Calculations on PtIrTi2Si4 [Pm, monoclinic] with PBEsol yield a lattice parameter along the a axis of 4.646 angstrom, a b-axis lattice constant of 3.810 angstrom, a c-axis lattice parameter of 6.410 angstrom, a crystallographic density D_x of 8.714 g/cc, a mean NN distance of 2.393 angstrom and a conventional-cell β of 91.03 deg. With r²SCAN+rVV10, we obtain for SnSiTe [P4/nmm, tetragonal] (+2.4% biaxial strain in the (001) plane) a calculated bandgap energy of 0.00 eV. In experiments on TiCaO3 (Pnma), the volume is 11.17 Å³/atom (diffraction). With PBEsol, we obtain for TiCaO3 [P4mm, tetragonal] (remark: doubtful: it relaxed to a cell whose proportions differ from the given one's by over 8%) a V/N of 11.7 Å3/atom. With revPBE, we obtain for TiMnO4 [Cmmm] a magnetic moment of 0.50 Bohr magnetons per atom. With PET-OMat-S (machine-learned potential), we obtain for Cd3Hg3P4 [P-42m] a V/N of 25.3 Å3/atom. Calculations on SbGa2AlN4 [P-42m, tetragonal] with PBEsol yield a V/N of 12.8 Å3/atom. Calculations on In2NAs [R3m, rhombohedral] (+3% biaxial strain in the (11-20) plane, other dimensions held) with PBE yield an electronic density of states near the Fermi level (within about 0.2 eV) of 0.221 states/eV per atom, an energy relative to the unstrained structure of 18.11 meV/atom and an average in-plane stress (tensile positive) of 4.069 GPa. With PET-OMat-S (machine-learned potential), we obtain for CoFe6 [C2/m, monoclinic] a bulk elastic modulus of 143 GPa.